At the DFT (r2SCAN) level, InAg$_{2}$Au (P$\bar{6}$m2, hexagonal) shows an enthalpy of formation of 0.01 eV per atom.
According to DFT (r2SCAN), PdTiSi (F$\bar{4}$3m, cubic) has an atomic volume of 16.7 Å^3/atom.
Experimentally, Mg2CaAs2 (P-3m1) at ambient pressure has a volume of 23.26 Å³/atom (diffraction). According to DFT (LDA), Mg$_{2}$CaAs$_{2}$ (P$\bar{3}$m1, trigonal) (at 2 GPa) has an atomic volume of 21.7 Å^3/atom.
According to PBE0, sinoite (disilicon dinitride oxide) (at 6 GPa) has a computed band gap of 7.73 eV.